Computed values

Within DFT-LDA, a two-dimensional (2D) nanosheet of ordered Hf0.5Zr0.5S2 (P2/m) (1L) (remark: doubtful: it includes the strain energy of another functional's geometry) is found to have a formation energy from the elements of -1.64 eV/atom.

Within SevenNet-0+D3(BJ) (machine-learned potential), TaNb3O10 (Pm) (remark: doubtful: it relaxed to a cell whose proportions differ from the given one's by over 8%) is found to have a formation energy from the elements of -2.53 eV/atom.

Al3Ga3Pt3PdLa2 (P3m1) was studied in GGA-PBEsol, where its formation energy from the elements equals -0.90 eV/atom.

Na2CO3 (P63/mmc) was studied in MACE-MPA-0+D3(BJ) (machine-learned potential), where its formation energy from the elements equals -1.93 eV/atom. In the lab, Na2CO3 (C2/m) shows a formation enthalpy of -1131 kJ/mol (298 K).

Within GGA-PBEsol, GaAlIn2S6 (R3) is found to have a formation energy from the elements of -0.68 eV/atom.

ordered Hf0.5Ti0.5O2 (C2/m) was studied in WC (remark: doubtful: it includes the strain energy of another functional's geometry), where its formation energy from the elements equals -3.41 eV/atom. As measured, HfTiO4 (orthorhombic alpha-PbO2 type, disordered, Pbcn) has a formation enthalpy of -2034 kJ/mol (powder, 298 K, oxide-melt solution calorimetry with tabulated oxide enthalpies).

A two-dimensional (2D) nanosheet of BiFeSbTe4 (R3m) (1L) was studied in optB88-vdW (remark: doubtful: it includes the strain energy of another functional's geometry), where its formation energy from the elements equals 0.06 eV/atom.

Within r2SCAN+rVV10, In2Ga3AlSb3As3 (Cm) (remark: doubtful: it includes the strain energy of another functional's geometry) is found to have a formation energy from the elements of -0.28 eV/atom.

Within SevenNet-l3i5 (machine-learned potential), ZrTiAl2Sb2 (F222) is found to have a formation energy from the elements of -0.42 eV/atom.

ReMoS3Se (Pm) was studied in rVV10, where its formation energy from the elements equals -0.58 eV/atom.

Mg5ZnAl4N8 (P1) was studied in PET-OMAD-S+D3(BJ) (machine-learned potential), where its formation energy from the elements equals -1.04 eV/atom.

R-niobium(V) oxide was studied in GGA-PBE (remark: doubtful: it includes the strain energy of another functional's geometry), where its formation energy from the elements equals -2.67 eV/atom. Measurements on Nb2O5 (phase not stated) find a formation enthalpy of -1940 kJ/mol.

Within GGA-PBEsol, Mn2CrSe3 (Immm) is found to have a formation energy from the elements of -0.26 eV/atom.

GeBi2Se2Te2 (R-3m) was studied in PET-OMat-S (machine-learned potential), where its formation energy from the elements equals -0.05 eV/atom.

Within MACE-MPA-0+D3(BJ) (machine-learned potential), a two-dimensional (2D) nanosheet of GaInSeTe (R3m) (1L) is found to have a formation energy from the elements of -0.31 eV/atom.

Ga4GeS8 (C2/m) was studied in PBE+D3(BJ) (remark: doubtful: it includes the strain energy of another functional's geometry), where its formation energy from the elements equals -0.59 eV/atom.